First-principles data

When F8 Ge3 in C2/m, no. 12 is calculated with r2SCAN, the volume is 14 Å^3/atom. We ran r2SCAN on TiTe (titanium telluride) in P63/mmc, no. 194 and found that its volume is 23 Å^3/atom. Experiment gives it a volume of 20.34 Å³/atom (diffraction). We ran r2SCAN on C1 Lu2 Sb1 in P63/mmc, no. 194 and found that its volume is 20 Å^3/atom. When Tl2HgI4 (thallium mercury iodide) in I-4, no. 82 is calculated with PBE, the volume is 56 Å^3/atom. We ran r2SCAN on Li3C in C2/m and found that its volume is 15 Å^3/atom. When Ba2 F4 O3 W1 in Cc, no. 9 is calculated with r2SCAN, the volume is 16 Å^3/atom. Measurements on it find a volume of 15.59 Å³/atom (diffraction). When KCuS (potassium copper sulfide) in Cmcm, no. 63 is calculated with r2SCAN, the volume is 25 Å^3/atom. When KAg3S2 in P-3m1 is calculated with r2SCAN, the volume is 27 Å^3/atom. When the Ba-Tl compound BaTl3 in P63/mmc, no. 194 is calculated with r²SCAN+rVV10, the volume is 32 Å^3/atom. We ran r2SCAN on Cu6Sb (copper antimonide) in P4/mmm, no. 123 and found that its volume is 14 Å^3/atom. We ran r2SCAN on NaMgAlF6 (sodium magnesium aluminum fluoride) in Imma, no. 74 and found that its volume is 14 Å^3/atom. We ran r²SCAN+rVV10 on Ba3Ir2H12 (barium iridium hydride) in P-3m1, no. 164 and found that its volume is 13 Å^3/atom.